| formula | symmetry | case | experimental value | theory | remark | volume per atom [Å^3/atom] |
|---|---|---|---|---|---|---|
| CoGa3 | P42/mnm | - | volume 15.33 Å³/atom (diffraction) | SevenNet-l3i5 (machine-learned potential) | - | 16.0 |
| CaNi2Si2 | #139 | - | - | DFT (PBEsol) | - | 14.9 |
| 24R-SZn | - | uniaxial strain ∥ [0001]: +2% | unstrained SZn (16-layer polytype, P63mc): volume 19.78 Å³/atom (diffraction) | Stillinger-Weber (force field) | - | 19.9 |
| CrWN2 | P-3m1 | +1% uniaxial strain along [0001] | - | DFT (PBEsol) | doubtful | 9.0 |
| InN5Sc4 | #166 | -3% biaxial strain parallel to (0001) | - | DFT (PBE) | - | 11.3 |
| Al3B5N8 | #25 | pressure: 1.5 GPa | - | rev-vdW-DF2 | - | 9.9 |
| hcp Cu | - | -2% biaxial strain parallel to (0001) | unstrained Cu (Fm-3m): volume 11.79 Å³/atom (293 K, diffraction) | EAM (force field) | - | 11.5 |
| CuO | #131 | - | CuO (C2/c): volume 10.13 Å³/atom (diffraction) | DFT-LDA | - | 10.4 |
| HfNi2Si4Zr | #6 | - | - | PET-OMat-S (machine-learned potential) | - | 14.3 |
| tetragonal O2Zr | - | uniaxial strain ∥ [110]: -0.5% | unstrained O2Zr (P42/nmc): volume 11.13 Å³/atom (diffraction) | DFT (PBE) | - | 11.5 |
| Na2O6TiW | #123 | - | - | PET-MAD-S 1.6 (machine-learned potential) | - | 11.5 |
| In2N7Sc5 | #12 | -1.5% biaxial strain parallel to (001) | - | PET-OMat-S (machine-learned potential) | - | 11.7 |
| NbO8SnZr2 | #115 | - | - | MACE-MPA-0 (machine-learned potential) | - | 11.7 |
| Fe2LaO6Sr | #123 | uniaxial strain ∥ [001]: -1% | - | MACE-MPA-0 (machine-learned potential) | - | 12.2 |
| Ba2HfO4 | #139 | uniaxial strain ∥ [001]: -2% | - | PET-OMat-S (machine-learned potential) | - | 16.9 |
| Mg2O5Zn3 | #44 | -3% biaxial strain parallel to (010) | - | SevenNet-0 (machine-learned potential) | - | 12.0 |
| BCd3N3 | #123 | - | - | r2SCAN meta-GGA | - | 13.4 |
| S2Se2SiSn | #5 | +1.5% biaxial strain parallel to (001) | - | CHGNet 0.3.0 (machine-learned potential) | - | 28.1 |
| In5AlN6 | P3m1 | - | - | GFN1-xTB (tight binding) | - | 16.6 |
| Hf2N6Ti3Zr | #8 | -1% biaxial strain parallel to (001) | - | MACE-MPA-0 (machine-learned potential) | - | 10.8 |
| O4TiZr | #119 | uniaxial strain ∥ [110]: -2.4% | - | DFT (PBEsol) | - | 12.7 |
| Li2NbO6Ta | #148 | - | - | DFT-LDA | - | 10.3 |
| SnSi4C5 | R3m | +0.75% biaxial strain in the (10-10) plane | - | GFN1-xTB (tight binding) | - | 11.8 |
| CuO2Sn | #99 | - | - | PBE+D3(BJ) | - | 15.1 |
| CdTi | #129 | - | volume 18.88 Å³/atom (diffraction) | WC | - | 18.1 |
| Ni7Pd | #10 | +1.5% biaxial strain parallel to (001) | - | MACE-MPA-0 (machine-learned potential) | - | 11.8 |
| Ba2O6TiZr | #225 | uniaxial strain ∥ [001]: +3% | - | rigid-ion Morse (force field) | - | 13.9 |
| TaWRe2P4 | Amm2 | - | - | DFT (PBEsol) | - | 14.3 |
| Ge2S2SeSn2Te | #6 | uniaxial strain ∥ [001]: -0.8% | - | rev-vdW-DF2 | - | 25.8 |
| Cd2SeTe | #166 | +2.4% biaxial strain parallel to (0001) | - | PET-MAD-S 1.6 (machine-learned potential) | - | 26.2 |
| O2Ti | #152 | - | O2Ti (P42/mnm): volume 10.41 Å³/atom (diffraction) | DFT (PBEsol) | - | 19.7 |
| Ge9Si4Sn3 | #156 | - | - | PET-OMat-S (machine-learned potential) | - | 25.1 |